PuNi5 (P6/mmm): theory against experiment

### Density
| source | value | notes |
|---|---|---|
| measured | 10.8 g/cm³ | CaZn5 type, X-ray |
| PBEsol | 11.46 g/cm³ | calculated |
| r2SCAN | 11.16 g/cm³ | calculated |

### Lattice constant c
| source | value | notes |
|---|---|---|
| measured | 3.982 Å | CaZn5 type, Ni-rich |
| measured | 3.98 Å | CaZn5 type |
| PBEsol | 3.896 Å | calculated |

### Volume
| source | value | notes |
|---|---|---|
| measured | 13.62 Å³/atom | diffraction |
| LDA | 12.52 Å³/atom | calculated |
| PET-OMat-S (machine-learned potential) | 13.41 Å³/atom | calculated |
| r2SCAN | 13.32 Å³/atom | calculated |
| MACE-MPA-0 (machine-learned potential) | 13.67 Å³/atom | calculated |
| PBEsol | 12.93 Å³/atom | calculated |

### Lattice constant a
| source | value | notes |
|---|---|---|
| measured | 4.875 Å | CaZn5 type, X-ray diffraction |
| measured | 4.872 Å | CaZn5 type, Pu-rich, X-ray diffraction |
| measured | 4.87 Å | CaZn5 type |
| PBEsol | 4.804 Å | calculated |